Calculated properties

alpha-Ge₃N₄, (101̄0) facet
functional: r2SCAN
remark: may be polar
surface energy σ: 2.1 J/m²

OZn (F4̄3m)
functional: HSE06
total magnetic moment per atom: 0.0 μB/atom
expt.: OZn (P63mc): saturation moment per atom = 0.0045 μB (298 K, defect-induced, 480 nm sputtered oxygen-tuned film; thicker films diamagnetic, SQUID magnetometry)

MnNi₅ (Cmmm), (131) facet
functional: PET-MAD, on structures that it relaxed and DFT didn't
remark: on (131), with the saddle 0.27 eV below the gas
dissociative adsorption barrier of gas-phase CO (MLIP, on MLIP-relaxed structures): 0.00 eV

GdTl (P4/mmm), (110) surface
functional: r2SCAN
surface energy σ: 0.9 J/m²

orthorhombic NaTaO3 (Pnma), (001) surface, another cut
functional: r2SCAN
remark: may be polar
surface energy σ: 1.8 J/m²

Na2Zn3 (R-3m), (0001) surface
functional: r2SCAN
surface energy σ: 0.3 J/m²

BaAu2Zn2 (I4/mmm)
functional: r²SCAN+rVV10
modulus of rigidity (G): 15 GPa
tensile modulus: 41 GPa

GaLa₂Te (Cmcm)
functional: r2SCAN
calculated density: 6.25 g/cc
energy relative to the most stable decomposition products: 34 meV atom⁻¹
E_coh per atom: 4.50 eV/atom
electronic density of states at the Fermi level N(EF): 0.36 per eV per atom

CuFSSr (P4/nmm)
functional: r2SCAN
atomic volume: 17 Å³ per atom
expt.: volume = 16.94 Å³/atom (diffraction)

Ga₅PtU (P4/mmm)
functional: r2SCAN
heat of formation: -0.5 eV/atom

Pd₅SeTl (P4/mmm), (001) facet
functional: r2SCAN
Ead of H using r²SCAN: -0.89 eV
Ead of S using r²SCAN: -1.855 eV
r²SCAN adsorption energy difference ΔE_H* − ΔE_S*: 0.97 eV

Mg₂PtSm (Cmcm)
functional: r2SCAN
atomic volume: 22 Å³ per atom

I₄MgRb₂ (I4/mmm)
functional: r²SCAN+rVV10
bulk modulus B0: 16 GPa

Ni₈PSi₂ (C2/m), (401̄) facet, no spin
functional: r2SCAN
surface energy σ: 1.9 J/m²

BaI₄Pb (C2/m)
functional: HSE06
calculated direct band gap: 3.55 eV

Ba₃LaO₄ (C2/m), (001) facet
functional: r2SCAN
surface energy σ: 0.4 J/m²

Cu2InAlSe3S (P1)
functional: HSE06
calculated direct band gap: 1.63 eV
calculated density: 4.96 g/cc
energy relative to the most stable decomposition products: 23 meV atom⁻¹

Bi2NiO6 (P42/mnm)
functional: r2SCAN
calculated density: 8.42 g/cc
energy relative to the most stable decomposition products: 56 meV atom⁻¹
E_coh per atom: 3.89 eV/atom

N₂₇Sc₁₈Y₈Zn (P3m1)
functional: r²SCANh
total magnetic moment per atom: 0.0 μB/atom

CdSeTe₄Zn₄ (Imm2)
functional: HSE06
calculated direct band gap: 1.89 eV
calculated density: 5.52 g/cc
energy relative to the most stable decomposition products: 14 meV atom⁻¹

AgLaSi₂ (Cmcm), (021) facet
functional: r2SCAN
surface energy σ: 1.1 J/m²

Cd2Sb2O7 (Imma)
functional: r2SCAN
calculated density: 7.04 g/cc
energy relative to the most stable decomposition products: 12 meV atom⁻¹
E_coh per atom: 4.00 eV/atom

La₂O₅Pd₂ (P4₂/m)
functional: HSE06 (on a learned potential's structures, which DFT didn't relax again where its forces were small, with any size correction from that potential's own relaxations, and in HSE06's lattice)
lowest barrier to long-range interstitial Cu migration with the HSE06 hybrid functional: 2.096 eV

antiperovskite Cr3GaN (Pm-3m)
functional: PBEsol
bulk modulus B0: 262 GPa

BeGeRu₂ (Fm3̄m), (110) facet
functional: RPA, on RPBE's structures
CO adsorption energy E_ads calculated within the random-phase approximation (RPA): -1.68 eV

O₆ScY₃ (R3̄)
functional: r²SCAN+rVV10
calculated density: 4.84 g/cc
energy relative to the most stable decomposition products: -5 meV atom⁻¹
E_coh per atom: 7.36 eV/atom

CrIr₄V₃ (Cmmm), (221) facet
functional: r2SCAN
remark: on (221), with the saddle 0.68 eV below the gas
dissociative adsorption barrier of gas-phase H₂O (r2SCAN): 0.00 eV

BPd₅ (C2/m)
functional: r2SCAN
calculated density: 10.84 g/cc
energy relative to the most stable decomposition products: 8 meV atom⁻¹
E_coh per atom: 4.67 eV/atom
electronic density of states at the Fermi level N(EF): 0.31 per eV per atom

BiLa₃O₆ (C2/c)
functional: HSE06
heat of formation: -2.9 eV/atom

LaOS (Cmce), (100) facet
functional: r2SCAN
surface energy σ: 0.7 J/m²

N₉Si₃Y₅ (Cmce)
functional: r2SCAN
calculated density: 5.06 g/cc
energy relative to the most stable decomposition products: 75 meV atom⁻¹
E_coh per atom: 6.20 eV/atom

B₂OsW₂ (Pnnm)
functional: r2SCAN
modulus of rigidity (G): 170 GPa
tensile modulus: 442 GPa